First-principles data

| crystal | space group | system | method | remark | result | experiment |
|---|---|---|---|---|---|---|
| Tl2ZnSiTe4 | I-42m | - | r2SCAN | - | lattice constant a 8.573 Å; lattice constant c 6.825 Å; density 6.705 g/cm³; mean distance to the nearest neighbour 2.777 Å; mean distance from Tl to its 10 nearest neighbours 3.591 Å | - |
| Ba2TlSbO6 | I4/m | at 12 GPa | r2SCAN | - | lowest optical phonon at the zone centre (negative if imaginary) 62.64 cm⁻¹ | - |
| ScPb2TaO6 | Amm2 | - | TASK | doubtful | mean electron effective mass 2.39 electron masses | - |
| K4Au4SeS3 | Pm | - | r2SCAN | - | hole mass (harmonic mean over directions) 2.152 m_e; highest zone-centre vibration of the computed cell 330.5 cm⁻¹; energy of mixing from KAuS and KAuSe in the Pnma structure 1.224 meV/atom | - |
| TaMoS3Se | P3m1 | - | r²SCAN+D3(BJ) | - | density of states within about 0.2 eV of the Fermi level 0.404 states/eV per atom | - |
| InAl2SbAs2 | P3m1 | - | LDA | - | bulk modulus 63 GPa | - |
| Al2B4N5As | R3 | - | PET-OMAD-S (machine-learned potential) | - | bulk modulus 201 GPa | - |
| Pb3SnSe4 | R-3m | -1% biaxial strain in the (0001) plane | HSE06 | - | calculated band gap 0.3 eV | - |
| Mn2Fe4AlIn5 | I4/mmm | - | PBEsol | - | density 8.398 g/cm³; mean distance to the nearest neighbour 2.671 Å; lattice constant a 4.498 Å; lattice constant c 18.26 Å; mean distance from Al to its 8 nearest neighbours 2.589 Å; mean distance from In to its 8 nearest neighbours 2.746 Å | - |
| Hg4S3Se | Pmn21 | - | PET-MAD-S 1.6 (machine-learned potential) | - | volume 27 Å³ per atom | - |
| CuSnBi | P63mc | - | HSE06 | doubtful: the cell's symmetry or starting geometry may have kept it from a lower structure; without LO-TO splitting | highest zone-center phonon frequency 164 cm⁻¹ | - |
| MgSc2Ir | P4/mmm | on the lattice of MgSc2Ni | PBEsol | - | resistivity times mean free path, ρλ (along c) 23.56 10⁻¹⁶ Ω m² | - |
| Hf4Mo | I4/m | - | r2SCAN | without LO-TO splitting | highest zone-center phonon frequency 195 cm⁻¹ | - |
| AlGa3N2PAs | Cm | - | SevenNet-l3i5 (machine-learned potential) | - | volume 16 Å³ per atom | - |
| Hf2TiPt9 | P-3m1 | -2.25% biaxial strain in the (0001) plane | LDA | - | density of states within about 0.4 eV of the Fermi level 0.463 states/eV per atom | - |
| Ba3As2P4N8O6 | P-1 | -2.4% uniaxial strain along [001] | r²SCAN+SOC | - | energy relative to the unstrained cell 4.071 meV/atom; uniaxial stress, positive in tension -3.935 GPa | - |
| HgIn4Sb4S | R3m | - | PBEsol | - | lattice constant a 4.558 Å; lattice constant c 54.91 Å; density 5.946 g/cm³; mean distance to the nearest neighbour 2.727 Å | - |
| PtAl4Ge | P4/mmm | - | PBEsol | - | density of states within about 0.2 eV of the Fermi level 0.236 states/eV per atom; Drude plasma energy (mean over directions) 4.459 eV; Drude plasma energy (in the basal plane) 4.574 eV; Drude plasma energy (along c) 4.221 eV; resistivity times mean free path, ρλ (mean over directions) 20.91 10⁻¹⁶ Ω m²; resistivity times mean free path, ρλ (in the basal plane) 19.93 10⁻¹⁶ Ω m² | - |
| GeSiC | Imm2 | -1.5% uniaxial strain along [100] | GFN1-xTB (tight binding) | without LO-TO splitting | highest zone-center phonon frequency 582 cm⁻¹ | - |
| oxygen | Cmcm | at 1.5 GPa | r²SCAN+D3(BJ) | without LO-TO splitting | highest zone-center phonon frequency 1612 cm⁻¹ | - |
| Ga2Al2N3As | Cmm2 | on the lattice of Ga2Al2N3P | PBEsol | without LO-TO splitting | highest zone-center phonon frequency 599 cm⁻¹ | - |
| CoGa2 | P4/mmm | -2% biaxial strain in the (110) plane | PBEsol | - | calculated band gap 0.0 eV | - |
| KScC2O6 | R-3 | - | HSE06+BSE | - | binding energy of the lowest direct exciton 1.706 eV; energy of the lowest bright exciton 4.836 eV; refractive index at 589 nm with excitons 1.795 | - |
| BeZn2STe2 | P63mc | - | PBEsol | - | hole mass (harmonic mean over directions) 0.275 m_e; shear modulus (Hill average) 29.77 GPa; Young's modulus (Hill average) 76.62 GPa; elastic constant C11 100.0 GPa; elastic constant C12 39.09 GPa | - |
| HfZrSc2Ga4Sb4 | I4mm | - | PET-OMAD-S (machine-learned potential) | - | volume 21 Å³ per atom | - |
| zinc blende gallium phosphide | - | - | HSE06 | - | volume 20 Å³ per atom | volume 20.24 Å³/atom (diffraction) |
| BaMg2AgZn | I4mm | - | PET-OMat-S (machine-learned potential) | - | formation energy -0.2 eV per atom | - |
| A15 Ti3Pd | - | - | HISS+SOC | - | calculated band gap 0.0 eV | - |
| AgCuGa2O4 | P-6m2 | at 4.5 GPa | PBEsol+U | - | volume 11 Å³ per atom | - |
| AlRhF6 | R-3 | -3% uniaxial strain along [1-100] | r2SCAN | without LO-TO splitting | highest zone-center phonon frequency 657 cm⁻¹ | - |
| NbF2Cl2 | P2/c | at 4.5 GPa | r²SCAN+rVV10 | - | volume 17 Å³ per atom | - |
| NaVCl6 | R-3 | - | rSCAN | - | calculated smallest direct gap 1.107 eV | - |